3R-NbSe2 (No. 160), ε = -1.5% along [11-20], all other strain components zero by HSE12s => computed band gap 0.0 eV [experiment: unstrained NbSe2 (trigonal prismatic polymorph): band gap = 0 eV (a metal, no gap)]
Au4Se4IBr3 (P1) by DFT-PBEsol => ΔEf -0.2 eV/atom
Cd1 Cl3 Cs2 I1 (No. 107) by DFT (LDA) => volume 34 Å^3/atom
Ca3 In1 N1 (No. 221) by DFT (LDA) => frequency of the lowest Γ-point optical mode (negative values denote imaginary frequencies) 105.0 cm^-1
ilmenite-type ZnSnO3 (R-3), -1.5% biaxial strain in the (0001) plane by DFT-r2SCAN => volume 11 Å^3/atom
La3MnSb (P4mm) by SCAN => volume 28 Å^3/atom
D022 TaAl3 (I4/mmm), -1% biaxial strain in the (100) plane by rSCAN => computed band gap 0.0 eV [experiment: unstrained TaAl3 (I4/mmm): band gap = 0 eV (metallic, no gap)]
CdHg3Te4 (R3m), at 2 GPa by DFT-PBEsol => volume 33 Å^3/atom
Al2 As2 Ga1 Sb1 (No. 44), +2.4% isotropic strain within the (010) plane by DFT (LDA) => volume 25 Å^3/atom
wurtz-stannite MgCu2SiS4 by r2SCAN0 => computed band gap 4.1 eV [experiment: band gap = 3.2 eV (powder, UV/Vis/NIR diffuse reflectance)]
Ni5 Sc1 (No. 216) by RPA@r2SCAN => ΔEf -0.3 eV/atom
Be2 Br6 Cs1 K1 (No. 8), +1.5% isotropic strain within the (100) plane by DFT-r2SCAN => energy relative to the unstrained structure 1.574 meV per atom, average in-plane stress (σxx + σyy)/2 (tensile > 0) 0.493 GPa
Ca1 Y1 Zn4 (No. 71) by DFT-PBEsol => θD from the mean sound velocity 313.6 K
Heusler TiNi2Al by EAM (force field) => frequency of the lowest Γ-point optical mode (negative values denote imaginary frequencies) 169.0 cm^-1
CsY2TlSe4 (P-6m2), +1% uniaxial strain along [0001], other dimensions held by M06-SX => computed direct gap Eg,dir 3.001 eV
Ca1 F4 Hg1 (No. 123) by SevenNet-0 (machine-learned potential) => ΔEf -2.6 eV/atom
In1 Ru2 Y3 (No. 123) by DFT-HSE06 => density of electronic states g(E) within roughly 0.2 eV on either side of the Fermi level 0.398 states/eV per atom
Ba2 O6 Ti1 Zr1 (No. 225), uniaxially strained by -1.5% along [111] by DFT-r2SCAN => frequency of the lowest Γ-point optical mode (negative values denote imaginary frequencies) 118.9 cm^-1, average electronic part of the relative permittivity 5.126, static refractive index n(0) averaged over directions 2.264, birefringence Δn (ne − no) -0.011
Ca1 Cu2 P4 (No. 139) by DFT-HSE06 => ΔEf -0.3 eV/atom
Br2 Cl1 K3 (No. 164), P = 1 GPa by DFT-HSE06 => computed direct gap Eg,dir 5.875 eV
As1 Nb1 Sb2 Ta2 (No. 38) by DFT-r2SCAN (remark: without LO-TO splitting) => highest Γ-point phonon frequency 242 cm^-1
Al1 In2 Lu1 Se6 (No. 146) by DFT-PBEsol (remark: doubtful) => static dielectric constant ε0 23
tetrarooseveltite (BiAsO4), under biaxial strain of -1.5% in the (110) plane, other dimensions fixed by DFT-PBEsol => computed band gap 2.9 eV
Ga1 Ti3 (No. 221) by DFT-r2SCAN => calculated density 5.507 g/cm^3, average distance from each atom to its closest neighbor 2.833 Å, length of lattice vector a 4.007 Å, average Ga-site bond length (12 nearest neighbors) 2.833 Å